Q: What does DFT (r2SCAN) give for the (111) surface of L12 Fe3Pt [Pm-3m]?
A: The work function Φ is 4.9 eV.

Q: What does DFT (r2SCAN) give for a (11-20)-oriented surface of intermetallic Ta5W2 [R-3m]?
A: The work function Φ is 4.9 eV.

Q: What does DFT (PBEsol) give for a (113)-oriented surface of ordered W0.5Mo0.5 [Cmmm]?
A: The work function Φ is 4.3 eV.

Q: What does DFT (r2SCAN) give for a (101)-oriented surface of intermetallic Sc6Co2Al [Immm]?
A: The work function Φ is 3.9 eV.

Task: estimate the r2SCAN+rVV10 result for a (210)-oriented surface of magnesium ruthenium antimonide MgRuSb [F-43m].
Answer: work function Φ 3.9 eV

Q: What does r2SCAN+rVV10 give for a (107)-oriented surface of barium scandium oxide BaSc2O2 [I4/mmm]?
A: The work function Φ is 2.8 eV.

Task: estimate the DFT (r2SCAN) result for the (101) surface of TmPt2Si [Pnma].
Answer: work function Φ 3.3 eV

Task: estimate the DFT (r2SCAN) result for the (310) surface of VTc [Pm-3m].
Answer: work function Φ 3.9 eV

Q: What does DFT (r2SCAN) give for a (20-21)-oriented surface of hafnium indium nitride Hf6In2N [P-3m1]?
A: The work function Φ is 4.1 eV.

Q: What does DFT (r2SCAN) give for a (113)-oriented surface of intermetallic Er2FeGa8 [P4/mmm]?
A: The work function Φ is 4.3 eV.

Task: estimate the DFT (r2SCAN) result for a (100)-oriented surface of intermetallic Ti6Fe7Al16 [Fm-3m].
Answer: work function Φ 4.3 eV

Experiment gives Y2C (R-3m) a work function of 2.9 eV (polycrystal, photoelectron spectroscopy).
Task: estimate the r2SCAN+D4 result for the (0001) surface of Y2C electride [R-3m].
Answer: work function Φ 3.5 eV

Q: What does DFT (r2SCAN) give for a (001)-oriented surface of scandium ruthenium phosphide ScRuP [Pnma]?
A: The work function Φ is 2.9 eV.

Q: What does DFT (r2SCAN) give for a (116)-oriented surface of dysprosium nickel phosphide DyNi2P2 [I4/mmm] (NM calculation)?
A: The work function Φ is 3.9 eV.

Task: estimate the r2SCAN+rVV10 result for a (100)-oriented surface of ordered Sc2Se2.5S0.5 [C2/m].
Answer: work function Φ 5.3 eV

Q: What does DFT (r2SCAN) give for the (321) surface of Nb3Pd [Pm-3n]?
A: The work function Φ is 3.9 eV.